Calculated properties

| formula | symmetry | method | HSE06 band gap [eV] | expt. |
|---|---|---|---|---|
| Ag5PS4Cl2 | Amm2, orthorhombic | HSE | 2.63 | optical gap = 2.71 eV (at room temperature, by diffuse reflectance) |
| SrPbGeSe4 | Ama2, orthorhombic | HSE | 2.20 | - |
| LiCaLaN2 | P3m1, trigonal | HSE | 2.60 | - |